DFT results

Compound & Symmetry & Case & experimental value & Functional & Remark & Result \\
\hline
ZnAlSbTe & Pmn21 & - & - & r²SCAN & - & volume per atom 29.0 Å3/atom \\
Fe3Al2 & R-3m, #166 & - & - & r²SCAN & - & volume per atom 13.6 Å3/atom \\
defect chalcopyrite magnesium gallium selenide & - & - & - & AFQMC on cohesion (against r2SCAN+rVV10) & - & AFQMC correction to E_coh -0.08 eV per atom \\
Mn3Fe & Immm, #71 & - & - & r²SCAN & - & formation energy per atom 0.05 eV per atom \\
O3-NaTiO2 & R-3m & - & - & r²SCAN & - & volume per atom 10.6 Å3/atom \\
LiAlTe2 (lithium aluminum telluride) & I-42d, #122 & - & - & derived from diffusion Monte Carlo on cohesion (with LDA's fixed nodes) and from the RPA on formation and cohesion (on r2SCAN's orbitals) & - & RPA underestimation of the cohesive energy 0.23 eV per atom \\
Yb2Fe3O7 & P6_3/mmc, #194 & - & - & r²SCAN & - & formation energy per atom -2.39 eV per atom \\
ZrAl3-type MnPd3 & - & - & - & r²SCAN & - & formation energy per atom -0.36 eV per atom \\
Sr3Sc2O6 & I4/mmm, #139 & - & - & AFQMC on cohesion (with the RPA's size correction) & - & AFQMC cohesive energy 6.00 eV per atom; correlation fraction of the cohesive energy (E_coh^corr/E_coh) 33 % \\
(310) La8Ge5Se surface & I-4, #82 & - & - & r²SCAN & - & γ_surf 0.93 J/m^2 \\
NaLiFe2Si4O12 & C2 & - & - & r2SCAN+U & - & volume per atom 10.6 Å3/atom \\
Hf3O3N2 & Cmcm & - & - & HSE & - & formation energy per atom -2.82 eV per atom \\
Ta2AuAl3 & P6_3/mmc, #194 & temperature: 300 & - & Boltzmann equation in r2SCAN & without scattering by electrons; metallic, and in good metals electrons carry most of the heat; the lattice part leaves out scattering by electrons, so may be too high & BTE-calculated mean phonon thermal conductivity κph at 300 K using the r²SCAN functional 11.43 W m-1 K-1; smallest principal value of the lattice thermal conductivity tensor at 300 K from the Boltzmann transport equation with r²SCAN 10.29 W m-1 K-1; ratio of κL in the most conductive direction to that in the least conductive at 300 K (Boltzmann transport, r²SCAN) 1.33 \\
NaPF6 (sodium hexafluorophosphate) & Fm-3m, #225 & - & - & HSE & - & calculated bandgap 9.80 eV \\
PbMg2Cl6 & P-31m, #162 & - & - & r²SCAN & - & shear modulus of elasticity 16 GPa; Young's modulus E 42 GPa \\
AlSiCN & P3m1 & compare: mixture & - & BEEF-vdW against the same mixture relaxed again & - & BEEF-vdW energy relative to the mixture of competing phases 41 meV/atom \\
CoTi2O5 & Cmcm & - & - & HSE & - & formation energy per atom -2.81 eV per atom \\
VO2 (vanadium dioxide) & C2, #5 & - & VO2 (P21/c): formation enthalpy -713.8 kJ/mol (298 K, Kubaschewski thermochemical tables) & HSE & - & formation energy per atom -2.60 eV per atom \\
ScO(OH) & Pmn21 & - & - & HSE & - & calculated Eg^dir 6.43 eV \\
Sc4Fe4Ge7 & I4/mmm, #139 & u: 7.6, double counting: fixed, bands: pbesol, kelvin: 600 & - & PBEsol+DMFT at 600 K with U = 7.6 eV and a fixed double counting & - & percentage of magnetic-ion-derived states at the poorer edge of the DMFT gap Eg, reported as 0 if Eg is zero or set by a wide band 0.00 % \\
LiHg2GaS4 & I-42m, #121 & - & - & r2SCAN+rVV10 & - & incompressibility 54 GPa \\
(001) CaBi2O4 surface & C2/m, #12 & - & - & r2SCAN+rVV10 & - & ionisation energy 5.83 eV \\
La3Mn4Sn4 & Immm & (121) surface & - & r²SCAN & - & electron work function 3.57 eV \\
YTa3C4 & Cmmm & - & - & r²SCAN & - & magnetization M 0.00 μB per atom \\
Pd6Tl2B & P4/mmm, #123 & - & - & r²SCAN & - & shear modulus of elasticity 28 GPa; Young's modulus E 80 GPa \\
beta-Ti3Au & - & - & band gap 0 eV (A15, a metal, no gap) & GGA-PBEsol & - & calculated bandgap 0.00 eV \\
Fe2CoAl4 & I4/mmm, #139 & - & - & r²SCAN & - & spin-spiral energy gain over the lowest collinear state 0.0 meV per magnetic atom; spin-spiral rotation angle per unit length 0 ° per nm; canting angle from collinear alignment of the spin spiral's closest spins that rotate relative to each other 0.00 deg \\
CaLuMn4Si4 & P4/mmm & - & - & r²SCAN & - & magnetization M 0.00 μB per atom \\
chalcopyrite lithium thioindate & - & nonmagnetic calculation & LiInS2 (Pna21): volume 22.43 Å³/atom (diffraction) & r2SCAN+rVV10 & - & volume per atom 22.5 Å3/atom \\
MgBeSi2As4 & I-4 & (100) surface & - & r²SCAN & - & ionisation energy 4.90 eV \\
CaPd2Si2 & I4/mmm & - & - & the RPA on formation and cohesion (on r2SCAN's orbitals) & - & compound formation energy from RPA total energies -0.73 eV per atom; cohesive energy E_coh from ACFDT-RPA 4.26 eV per atom \\
(10-1) KSb2Se4 surface & P-1, #2 & - & - & r²SCAN & - & ionisation energy 4.56 eV \\